In experiments on TaCo2Al (Fm-3m), the ordered moment is 0.75 μB (for Co).
Task: estimate the AM05 result for Heusler TaCo2Al.
Answer: density of states within about 0.4 eV of the Fermi level 0.642 states/eV per atom, spin polarisation near the Fermi level -7.83 % and largest spin moment on one atom 0.905 μB

Q: What does DFT (PBEsol) give for Ag6InSn (P-6m2) (remark: doubtful)?
A: The density of states within about 0.4 eV of the Fermi level is 0.258 states/eV per atom.